When ZnAl2SnO6 (P21/c) is calculated with r2SCAN+rVV10, the total magnetic moment per atom is 0.00 μB per atom.

We ran r²SCAN on Zn3V2Hf2 (P6/mmm) and found that its total magnetic moment per atom is 0.00 μB per atom.

When Mg3IrO6 (R3) is calculated with r²SCAN (remark: the magnetic order is undecided), the total magnetic moment per atom is 0.00 μB per atom.

We ran r²SCAN on lithium hexafluoroarsenate (R-3) and found that its total magnetic moment per atom is 0.00 μB per atom.

When Ti3Al2O5 (P2_1/m) is calculated with r2SCAN+U, the total magnetic moment per atom is 0.00 μB per atom.

We ran r²SCAN on lithium metaborate (Pna2_1) and found that its total magnetic moment per atom is 0.00 μB per atom.

When HgCuPCl (I4_1/amd) is calculated with r2SCAN+rVV10, the total magnetic moment per atom is 0.00 μB per atom.

When IrMg2O4 (I4/mmm) is calculated with r²SCAN (remark: the magnetic order is undecided), the total magnetic moment per atom is 0.14 μB per atom.

When Y8Si (C2/m) is calculated with r²SCAN, the total magnetic moment per atom is 0.00 μB per atom.

We ran r²SCAN on VRuYO6 (Pna2_1) and found that its total magnetic moment per atom is 0.00 μB per atom.

We ran r2SCAN+rVV10 on Cr6Pd2NiRb6Te12 (Fmmm) and found that its total magnetic moment per atom is 0.00 μB per atom.

We ran r²SCAN on 9R-BaRuO3 (R-3m) (remark: the magnetic order is undecided) and found that its total magnetic moment per atom is 0.13 μB per atom. In the lab, BaRuO3 (3C cubic perovskite, Pm-3m) shows a saturation moment per atom of 0.16 μB.

We ran r²SCAN on MgYb2F6 (Cmce) and found that its total magnetic moment per atom is 0.00 μB per atom.

When cubic VSrO3 (Pm-3m) is calculated with r²SCAN, the total magnetic moment per atom is 0.20 μB per atom.

When NbLi5P3 (Imm2) is calculated with r²SCAN (remark: the magnetic order is undecided), the total magnetic moment per atom is 0.11 μB per atom.

We ran r²SCAN on Ga2MoB (Cmcm) and found that its total magnetic moment per atom is 0.00 μB per atom.